DFT results

At the PET-OMat-S+D3(BJ) (machine-learned potential) level, WSSe in Cm, No. 8 shows an atomic volume of 18.8 A^3/atom.
At the DFT-PBEsol level, lonsdaleite Ge shows an atomic volume of 22.7 A^3/atom. When Ge (Fd-3m) is measured, the volume is 22.63 Å³/atom (diffraction).
At the DFT-PBE level, SnSi3 in Pmma, No. 51 shows an atomic volume of 23.8 A^3/atom.
According to CHGNet 0.3.0 (machine-learned potential), baddeleyite (ZrO2) has an atomic volume of 12.3 A^3/atom. When it is measured, the volume is 11.72 Å³/atom (diffraction).
According to DFT (LDA), NaAgPtH4 in I-4m2, No. 119 has an atomic volume of 10.7 A^3/atom.
According to DFT-PBE, Ti2NbVSi8 in C222, No. 21 has an atomic volume of 13.9 A^3/atom.
At the DFT-PBEsol level, ZrTiO4 in P2/c, No. 13 shows an atomic volume of 12.8 A^3/atom.
According to PBE+D3(BJ), SnPtS2Se2 in Pm, No. 6 has an atomic volume of 21.3 A^3/atom.
At the MACE-MPA-0 (machine-learned potential) level, Fe3HgC in Pm-3m shows an atomic volume of 11.8 A^3/atom.
According to DFT-PBEsol, PtInGa in F-43m, No. 216 has an atomic volume of 19.6 A^3/atom.
According to PBE+D3(BJ), Sb4SSe2Te3 in Cm has an atomic volume of 28.4 A^3/atom.
At the EAM (force field) level, Ni2Cu3 in C2/m, No. 12 shows an atomic volume of 11.6 A^3/atom.
At the DFT-PBEsol level, Ga3FeO6 in R3, No. 146 shows an atomic volume of 9.8 A^3/atom.
According to DFT (LDA), TaVMo2O11 in R3m, No. 160 has an atomic volume of 14.1 A^3/atom.
At the PBE+D3(BJ) level, BiSbTe3 in P21/m shows an atomic volume of 32.6 A^3/atom.
According to r²SCAN+D3(BJ), ScInAl2N4 in P3m1, No. 156 has an atomic volume of 12.5 A^3/atom.
According to DFT (LDA), Sb2InGaSe4Te2 in Cm, No. 8 has an atomic volume of 25.8 A^3/atom.
According to MACE-MPA-0 (machine-learned potential), RuOs3GeSn3 in P1, No. 1 has an atomic volume of 16.7 A^3/atom.
According to MACE-MPA-0 (machine-learned potential), Na4SeSO8 in F222 has an atomic volume of 14.0 A^3/atom.
According to MACE-MPA-0 (machine-learned potential), Ba2SrCa15 in C2/m has an atomic volume of 45.1 A^3/atom.
According to DFT-PBEsol, WHf2TiO8 in C222, No. 21 has an atomic volume of 12.9 A^3/atom.
At the DFT (LDA) level, 1T-HfSe2 in P-3m1 shows an atomic volume of 23.3 A^3/atom.
At the PET-OMAD-S (machine-learned potential) level, Al3P2As in Pmn21, No. 31 shows an atomic volume of 21.2 A^3/atom.
According to DFT-PBEsol, Pb2MoWO8 in I-4 has an atomic volume of 14.8 A^3/atom.